Task: estimate the DFT (PBE) result for SnNi₂Er₆ (Immm, orthorhombic).
Answer: volume per atom 24.6 Å^3/atom

Task: estimate the SCAN result for MnSeO₄ (Cmcm, orthorhombic) (↑↓↑↓ spin stacking of (001) planes).
Answer: volume per atom 12.9 Å^3/atom
Experiment gives MnSeO4 (Pnma) a volume of 13.39 Å³/atom (diffraction).

Q: What does DFT (r2SCAN) give for TiZr₂Pb₃O₉ (Amm2, orthorhombic)?
A: The volume per atom is 14.0 Å^3/atom.

Task: estimate the revPBE result for Mg2CdZn3O6 (Cm).
Answer: volume per atom 13.4 Å^3/atom

Q: What does DFT (PBEsol) give for NbSrO₃ (Imma, orthorhombic)?
A: The volume per atom is 12.9 Å^3/atom.
As measured, NbSrO3 (Pnma) has a volume of 13.07 Å³/atom (diffraction).

Task: estimate the PBEsol+D3 result for cubic perovskite AlLaO₃ (pressure: 9 GPa).
Answer: volume per atom 10.3 Å^3/atom
When AlLaO3 (Pm-3m) at ambient pressure is measured, the volume is 11.08 Å³/atom (diffraction).

Task: estimate the PBE+D3(BJ) result for MoVS₂Se₂ (P3m1, trigonal).
Answer: volume per atom 18.1 Å^3/atom

Q: What does SevenNet-0+D3(BJ) (machine-learned potential) give for Ru2SnSeS2 (Pc) (-1% biaxial strain in the (010) plane)?
A: The volume per atom is 17.2 Å^3/atom.

Q: What does DFT (r2SCAN) give for MoTiSi₄ (P2/c, monoclinic)?
A: The volume per atom is 13.7 Å^3/atom.

Task: estimate the DFT (PBE) result for In₂Sc₂YN₅ (R-3m, rhombohedral) ((0001) biaxial strain, ε = -0.5%).
Answer: volume per atom 12.7 Å^3/atom

Task: estimate the DFT (PBE) result for stishovite (SiO₂) (P4₂/mnm, tetragonal) (pressure: 6 GPa).
Answer: volume per atom 7.9 Å^3/atom
Experiment gives SiO2 (P42/mnm) at ambient pressure a volume of 7.76 Å³/atom (diffraction).

Q: What does DFT-LDA give for In₂GaBN₄ (Pm, monoclinic)?
A: The volume per atom is 11.5 Å^3/atom.

Q: What does PET-OMat-S (machine-learned potential) give for VTa₂O₆ (Cmmm, orthorhombic)?
A: The volume per atom is 12.0 Å^3/atom.
When VTa2O6 (P42/mnm) is measured, the volume is 11.05 Å³/atom (diffraction).

Q: What does DFT (PBEsol) give for BaPbTi2O6 (P4/mmm)?
A: The volume per atom is 12.3 Å^3/atom.

Q: What does PET-OMAD-S (machine-learned potential) give for GaBP₂ (P3m1, trigonal)?
A: The volume per atom is 15.5 Å^3/atom.

Task: estimate the DFT (PBE) result for NiLaBN (P4/nmm, tetragonal) ((100) biaxial strain, ε = -1.5%).
Answer: volume per atom 12.9 Å^3/atom
When unstrained NiLaBN (P4/nmm) is measured, the volume is 13.29 Å³/atom (diffraction).

Q: What does PET-OMat-S (machine-learned potential) give for Zn₃AuNi₃Pt (P-4m2, tetragonal) ((100) biaxial strain, ε = -1.6%)?
A: The volume per atom is 13.2 Å^3/atom.

Task: estimate the DFT (r2SCAN) result for HgCd₂Te₃ (I-4m2, tetragonal) ((001) biaxial strain, ε = -2.4%).
Answer: volume per atom 34.8 Å^3/atom

Task: estimate the DFT-LDA result for ZnMgTe₂ (P3m1, trigonal).
Answer: volume per atom 30.3 Å^3/atom

Task: estimate the SevenNet-l3i5 (machine-learned potential) result for Zn₃MgCa₂O₆ (R3, rhombohedral).
Answer: volume per atom 14.0 Å^3/atom

Q: What does PET-MAD-S 1.6 (machine-learned potential) give for CdKSb (P4/nmm, tetragonal) ((001) biaxial strain, ε = -3%)?
A: The volume per atom is 30.8 Å^3/atom.

Task: estimate the rSCAN result for TiRuTe (F-43m) (+3% biaxial strain in the (111) plane).
Answer: volume per atom 19.5 Å^3/atom

Task: estimate the DFT-LDA result for Cd8S5Se3 (Pm) (+1% uniaxial strain along [001]).
Answer: volume per atom 25.3 Å^3/atom

Q: What does rev-vdW-DF2 give for LiBS₂ (P3m1, trigonal) (uniaxial strain ε = -2% along [0001])?
A: The volume per atom is 14.9 Å^3/atom.

Task: estimate the DFT (PBE) result for PbCaPI (Pmm2, orthorhombic).
Answer: volume per atom 42.0 Å^3/atom

Q: What does MACE-MPA-0 (machine-learned potential) give for GeSiO4 (Pmmm)?
A: The volume per atom is 8.9 Å^3/atom.

Q: What does rev-vdW-DF2 give for Sn₃MgO₄ (P4mm, tetragonal)?
A: The volume per atom is 17.9 Å^3/atom.

Task: estimate the r2SCAN+rVV10 result for 1T-TaSe₂ (P-3m1, trigonal) ((0001) biaxial strain, ε = -4.5%).
Answer: volume per atom 20.9 Å^3/atom
Experimentally, unstrained TaSe2 (P63/mmc) has a volume of 21.67 Å³/atom (diffraction).

Task: estimate the PET-OMat-S (machine-learned potential) result for SnMn₃N (R-3m, rhombohedral) ((0001) biaxial strain, ε = +1.5%).
Answer: volume per atom 12.5 Å^3/atom

Q: What does DFT-LDA give for TlSe-type InTlTe₂?
A: The volume per atom is 30.0 Å^3/atom.
When it is measured, the volume is 32.38 Å³/atom (diffraction).

Task: estimate the DFT (PBEsol) result for Zn₂Cd₂S₃Se (P3m1, trigonal) ((0001) biaxial strain, ε = -1.5%).
Answer: volume per atom 22.3 Å^3/atom

Q: What does DFT (PBEsol) give for VTiO₄ (Pc, monoclinic) ((010) biaxial strain, ε = +3%)?
A: The volume per atom is 10.3 Å^3/atom.